YCa₂N₂ (space group R-3m) by r2SCAN+rVV10 => bulk modulus 58 GPa
MgNdCsTe₃ (space group Cmcm) by HSE06 (remark: 4f levels left out) => calculated least direct gap 2.38 eV, calculated band gap with spin-orbit coupling 1.98 eV
NbTaTl₂K₆O₆F₆ (space group Amm2) by r2SCAN+rVV10 => volume 17.1 Å³ per atom
YGa2Al (space group P-3m1), (10-12) surface by r2SCAN => work function 3.84 eV
In₄SbAsP₂ (space group I-4) by r2SCAN+rVV10 => bulk modulus 61 GPa
AlCo₂Sb (space group I4/mmm) by r2SCAN => magnetic moment 0.00 μB per atom
AlPdF₅ (space group C2/c) by r2SCAN => density 4.44 g/cm³, energy above competing phases 47 meV/atom, cohesive energy 4.50 eV/atom
Zn₅P₂Se₂ (space group P-4m2) by DD-RSH-CAM with spin-orbit coupling => calculated excess of the least direct gap over the band gap by DD-RSH-CAM 0.00 eV
M-gadolinium orthotantalate by an estimate of Ce³⁺'s light (PBEsol ΔSCF and a learned potential's force constants) => estimated Stokes shift of Ce³⁺ 0.33 eV, estimated width of each of Ce³⁺'s two emission bands at 300 K 259 meV
Si₈C₆O₇ (space group P-31m) by r2SCAN => magnetic moment 0.00 μB per atom
Zn₈Hg₇EuSe₈S₈(11-20) slab (space group R3m) by r2SCAN => surface energy 0.32 J/m²
Al₄ZnNb₁₀(123) slab (space group I4/m) by r2SCAN => work function 4.33 eV